Cs2O12TiW3 (space group #166) by hybrid DFT (HSE06) → magnetic moment 0.00 μB per atom
Hg3O4S3 (space group #160) by GLLB-SC → theoretical E_g,dir − E_g (GLLB-SC) 0.04 eV
CsP2Pt3Rh (space group #129) by a learned potential, on a structure that the potential relaxed and DFT didn't → volume after relaxation with a machine-learning interatomic potential instead of DFT 19.73 A^3/atom, formation energy from a machine-learning potential on its own relaxed structure without DFT relaxation -0.509 eV/atom, ΔE_MLIP vs. competing phases (MLIP-relaxed, not DFT-relaxed) 10 meV/atom
BFeNb (space group #189) by r²SCAN, from the optical spectrum → intraband plasma energy ħω_p 2.23 eV
Li4Si (space group #87) by DFT (r2SCAN) → atomic volume 15.4 A^3/atom
O3Pb2 (space group #148) by DFT (r2SCAN) → atomic volume 17.8 A^3/atom; vs expt.: O3Pb2 (P21/c): volume 15.28 Å³/atom (diffraction)
SSeY (space group #129) by DFT (r2SCAN) → crystallographic density D_x 5.18 g/cm^3, ΔE vs. competing phases 67 meV/atom, cohesive energy per atom 5.08 eV/atom, DOS at the Fermi level 0.14 per eV per atom
ordered Hf0.25Zr0.5Ti0.25 (space group #187) by DFT (r2SCAN) → E_form 0.06 eV/atom
LiNbSi2P4 (space group P63/mmc) by r²SCAN+rVV10 → atomic volume 17.7 A^3/atom
CNRbS (space group #8) by hybrid DFT (HSE06) → theoretical min. direct gap 5.37 eV
NaBiTi2O6 (space group R3) by an optimally tuned hybrid with spin-orbit coupling → theoretical band gap 4.11 eV; vs expt.: Bi0.5Na0.5TiO3 (rhombohedral perovskite, R3c): band gap 3.07 eV (powder, UV-vis absorption)
GaTi4N3 (space group P63/mmc) by DFT (r2SCAN) → atomic volume 11.2 A^3/atom
InSnF3 (space group R3m) by DFT (r2SCAN) → atomic volume 23.9 A^3/atom
F8Sn2Zr (space group #12) by r²SCAN+rVV10 → crystallographic density D_x 4.34 g/cm^3, ΔE vs. competing phases 48 meV/atom, cohesive energy per atom 4.96 eV/atom
K2Be2TeS4 (space group Cccm) by r²SCAN+rVV10 (remark: without LO-TO splitting) → maximum zone-center phonon frequency (no LO-TO splitting) 598 cm⁻¹
Ba3O6W (space group #225) by DFT (r2SCAN) → crystallographic density D_x 6.62 g/cm^3, ΔE vs. competing phases 106 meV/atom, cohesive energy per atom 5.95 eV/atom
BeAs (space group P21/m) by DFT (r2SCAN) → E_form -0.19 eV/atom
NbOs3 (space group #221) by linear response in PBEsol → EPC constant λ 0.87
InLiSe (space group #62) by HSE06+D3 → E_form -0.82 eV/atom
FO2V (space group #4) by r²SCAN, of the electrons alone, at long wavelengths → Δn 0.457, refractive index 2.146
B6O10Sr (space group #9) by r²SCAN+rVV10 → atomic volume 13.2 A^3/atom
AsBBa3O3 (space group #194) by r²SCAN with independent particles and HSE06's gap, at 589 nm → double refraction at 589 nm (if that is longer than the direct-gap wavelength) 0.006, refractive index n at 589 nm (below the direct band gap) 2.42
Ba2S4Zr (space group #64) by DFT (r2SCAN) → atomic volume 28.1 A^3/atom
AlB2-type BaGa2 by r²SCAN+rVV10 → magnetic moment 0.00 μB per atom
1T-GeI2 by vdW-DF-cx → crystallographic density D_x 5.19 g/cm^3, ΔE vs. competing phases -130 meV/atom
LiPd2Si (space group #225) by DFT-PBEsol → logarithmic average phonon frequency ω_log 13.6 meV, λ_L (clean limit) 32 nm, clean-limit coherence length 916 nm, relative spread of the superconducting gap Δ_k across the Fermi surface 79 %, λ × mean-squared phonon energy 189 meV²
B2Li3LuO6 (space group #147) by hybrid DFT (HSE06) → theoretical min. direct gap 6.97 eV, crystallographic density D_x 4.30 g/cm^3
LiO2Sc (space group #141) by DFT (r2SCAN) → ε_inf 3.94, min. optical phonon freq. 149 cm⁻¹, highest Γ-point phonon frequency including LO–TO splitting 763 cm⁻¹, 1/ε_∞ − 1/ε_0 0.211
MgNaO4V (space group #63), temperature: 300 by Boltzmann equation in r²SCAN → Tr(κ_L)/3 (r2SCAN, T = 300 K) 2.9 W/m-K, lattice thermal conductivity along the least conductive direction at room temperature (BTE, r2SCAN) 2.62 W/m-K, κ_ph anisotropy ratio (max/min, 300 K, r2SCAN-BTE) 1.26, average phonon broadening relative to mode frequency at room temperature from the BTE with the r2SCAN functional 5.0 %, r2SCAN BTE coherent share of κ_lat at room temperature 21 %
H4Na2Pd (space group #139) by r²SCAN+rVV10 → E_form -0.30 eV/atom
HNi5Th (space group #156) by DFT (r2SCAN) (remark: the magnetic order is undecided) → magnetic moment 0.06 μB per atom
BH2N (space group #160) by DFT (r2SCAN) → magnetic moment 0.00 μB per atom